Compound & Symmetry & Case & Functional & Remark & Result & measured \\
\hline
In2GaP2As & Imm2, no. 44 & - & PBE & - & volume 25.5 Å³ per atom & - \\
In4Ga3As7 & R3m, no. 160 & R3m order with 29% unlike pairs & PET-OMAD-S+D3(BJ) (machine-learned potential) & without LO-TO splitting & top zone-centre optical mode 264 cm-1 & - \\
cassiterite (SnO2) & - & at 8 GPa & GLLB-SC & - & directional harmonic mean hole mass ⟨1/mh*⟩⁻¹ 1.701 mₑ & - \\
TaNbO5 & I4mm, no. 107 & - & MACE-MPA-0 (machine-learned potential) & - & E_f -2.76 eV/atom & - \\
ordered HgCl0.5I0.5 & I4mm, no. 107 & +3% uniaxial strain along [110], other dimensions held & r2SCAN+D3(BJ) & - & softest optical mode frequency at q = 0 (negative if unstable) 31.11 cm-1 & - \\
SnPtS4 & - & sheet, +2% biaxial strain in its plane & PBE & - & strain-induced change in total energy 8.454 meV/atom; mean normal membrane stress (tension positive) 1.823 N/m & - \\
rock-salt NbN & - & - & r2SCAN & - & volume 11.0 Å³ per atom & volume 10.50 Å³/atom (diffraction) \\
ordered SnSe0.75S1.25 & Cm, no. 8 & +0.75% biaxial strain in the (001) plane & PBE+D3(BJ) & - & volume 23.9 Å³ per atom & - \\
K4SnS4 & P-43m, no. 215 & - & PET-MAD-S 1.6 (machine-learned potential) & - & softest optical mode frequency at q = 0 (negative if unstable) 65.57 cm-1 & - \\
InAl4PN6 & P3m1, no. 156 & - & PET-OMat-S (machine-learned potential) & - & softest optical mode frequency at q = 0 (negative if unstable) -239.9 cm-1 & - \\
Cs5Sr2As3 & I4/mmm, no. 139 & -0.75% biaxial strain in the (100) plane & PBE & - & lattice constant c 26.47 Å; mass per unit volume 4.112 g cm⁻³; mean NN distance 3.570 Å; smallest first-neighbour distance of cesium 3.752 Å; largest Cs–ligand distance in the first coordination shell 4.030 Å; out-of-plane strain normal to (100) 0.610 % & - \\
AgMg & Pm-3m, no. 221 & - & PBEsol & - & theoretical band gap 0.00 eV & band gap 0 eV (metallic, no gap) \\
Sr2MgWO6 & I4/m & +0.8% uniaxial strain along [001] & HSE06@PBE & - & theoretical band gap 4.86 eV & unstrained Sr2MgWO6 (I4/m): optical gap 3.6 eV (onset of absorption, approximate) \\
TaNb2AsO10 & Pm, no. 6 & at 2.5 GPa & RPBE & - & me* 0.99 mₑ & - \\
FeB-type TiSi & - & +1.5% biaxial strain in the (001) plane & r2SCAN & - & a 6.607 Å; b lattice parameter 3.689 Å; lattice constant c 4.954 Å; mass per unit volume 4.178 g cm⁻³; mean NN distance 2.486 Å; smallest first-neighbour distance of silicon 2.409 Å & TiSi (Pnma): a = 6.55, b = 3.64, c = 4.99 Å (published cell of synthetic TiSi, on the paper's own axes); unstrained TiSi (FeB type, Pnma): density 4.34 g/cm³ \\
PbTe2O5 & P21/c, no. 14 & - & MACE-MPA-0 (machine-learned potential) & without LO-TO splitting & top zone-centre optical mode 760 cm-1 & - \\
W2MoSi6 & C222, no. 21 & - & PET-OMAD-S (machine-learned potential) & - & volume 13.3 Å³ per atom & - \\
InAlN2 & Pmc21 & - & PET-MAD-S 1.6 (machine-learned potential) & - & E_f -0.85 eV/atom & - \\
W3MoSe6Te2 & Pmm2 & - & PET-OMat-S+D3(BJ) (machine-learned potential) & without LO-TO splitting & top zone-centre optical mode 315 cm-1 & - \\
Rb2PtF6 & P-3m1, no. 164 & +2.25% shear strain between [11-20] and [1-100] & PBE & without LO-TO splitting & top zone-centre optical mode 551 cm-1 & - \\
HfZrTiSe6 & - & nanosheet, +1.5% biaxial strain in its plane & WC & - & ionization potential (IP) 5.49 eV & - \\
Li3Pt & Fm-3m, no. 225 & - & PBE & - & theoretical band gap 0.00 eV & - \\
Nb2O5 & Pbam, no. 55 & - & CHGNet 0.3.0 (machine-learned potential) & doubtful: it relaxed to a cell whose proportions differ from the given one's by over 8% & volume 18.5 Å³ per atom & Nb2O5 (C2/c): volume 11.91 Å³/atom (diffraction) \\
Cs2SnBr3I3 & Fmm2 & - & WC & - & theoretical minimum direct band gap 0.269 eV & Cs2SnBr3I3 (cubic, Fm-3m): band gap 1.43 eV \\
Ga6AlP7 & R3m, no. 160 & +3% uniaxial strain along [11-20], other dimensions held & GFN1-xTB (tight binding) & - & strain-induced change in total energy 7.470 meV/atom; uniaxial stress (tension positive) 3.464 GPa & - \\
Ni2Cu3Al2 & R3m, no. 160 & -3% biaxial strain in the (0001) plane, other dimensions held & PBEsol & - & average DOS within approximately ±0.2 eV of the Fermi level 0.470 states/eV per atom; strain-induced change in total energy 29.11 meV/atom & - \\
CdZn2Te3 & P3m1, no. 156 & - & PBE & - & θD from the mean sound velocity 192.5 K & - \\
InAl2P3 & Pmm2 & -1.2% biaxial strain in the (010) plane & HSE06@PBE & - & theoretical band gap 2.10 eV & - \\
L21 MnNi2Ge & - & - & optB88-vdW & - & average DOS within approximately ±0.2 eV of the Fermi level 0.689 states/eV per atom; mean Fermi speed 3.916 10⁵ m/s; near-EF spin polarization -26.48 %; maximum atom-resolved spin moment 3.260 μ_B & - \\
hexagonal close-packed Na & - & - & r2SCAN & - & volume 37.9 Å³ per atom & volume 37.81 Å³/atom (5 K, diffraction) \\
Ag2SnBr6 & Fm-3m & - & r2SCAN & doubtful & directional harmonic mean hole mass ⟨1/mh*⟩⁻¹ 1.062 mₑ & - \\
ordered LiTa0.5Nb0.5O3 & Amm2, no. 38 & - & PBEsol & - & a 5.618 Å; b lattice parameter 6.550 Å; lattice constant c 7.524 Å; mass per unit volume 4.604 g cm⁻³; mean NN distance 1.890 Å & - \\